Computed values

Crystal & Space group & System & Theory & Remark & Result & lab value \\
\hline
NaBrF$_{2}$ & No. 194 & under 8 GPa & r²SCAN & - & average volume per atom 15 A^3/atom & - \\
Pb2HgSn2S5 & R-3m & - & HSE & doubtful: it includes the strain energy of another functional's geometry & formation enthalpy -0.4 eV per atom & - \\
Li$_{5}$InO$_{4}$ & No. 10 & - & r²SCAN & - & electron band mass 0.52 m_e & - \\
Li$_{3}$IrO$_{4}$ & No. 65 & - & vdW-DF2 & not the ground state & formation enthalpy -1.9 eV per atom & - \\
ordered Ga$_{0.75}$Al$_{0.25}$N & No. 156 & (0001) biaxial strain, ε = -2.4% & LDA & - & calculated minimum direct energy gap 2.572 eV & Ga0.75Al0.25N (alloy, P63mc): band gap 3.95 eV (film, 106 nm, 300 K, spectroscopic ellipsometry) \\
Ag$_{2}$HgSiS$_{4}$ & No. 31 & - & r²SCAN & without LO-TO splitting & maximum zone-center phonon frequency (no LO-TO splitting) 514 cm⁻¹ & - \\
Ga$_{2}$Si$_{2}$O$_{7}$ & No. 12 & - & optB88-vdW & - & calculated minimum direct energy gap 3.264 eV & - \\
Cd2BN2Cl & C2/c & - & PBEsol0 & - & calculated minimum direct energy gap 4.006 eV; Hill shear modulus 18.14 GPa; polycrystalline Young's modulus (Hill) 49.97 GPa; ν (Hill average) 0.377; longitudinal sound speed in the polycrystalline material 4.361 km s⁻¹; speed of sound (shear waves, polycrystal) 1.936 km s⁻¹ & - \\